First-principles data

Crystal; Space group; Method; Volume [Å³/atom]; measured
HfZrO4; Pmmn; DFT (PBE); 11.4; -
WMoGeSi3; Amm2; r2SCAN meta-GGA; 13.8; -
Ti2GeSi3; C2; DFT (PBEsol); 14.3; -
Sn7Ge; P-43m; r²SCAN+rVV10; 33.2; -
TaPbSeS; P31m; PET-OMat-S (machine-learned potential); 23.6; -
cadmium mercury zinc selenide Cd2HgZn2Se5; Cm, #8; DFT (PBEsol); 26.6; -
Cu3Au-type Cu3Pd; -; MEAM (force field); 12.0; volume = 12.56 Å³/atom (diffraction)
lead aluminum oxide PbAl2O4; Ama2, #40; r2SCAN meta-GGA; 14.2; volume = 14.14 Å³/atom (diffraction)
Sn3Ge3Se2STe3; Cm, #8; MACE-MPA-0 (machine-learned potential); 28.2; -
tolbachite (CuCl2); C2/m; PBE+D3(BJ); 21.5; volume = 21.92 Å³/atom (diffraction)
α-TiO; -; DFT (PBEsol); 10.4; volume = 10.80 Å³/atom (diffraction)
InGaAl4N6; Cm; PET-MAD-S 1.6 (machine-learned potential); 11.4; -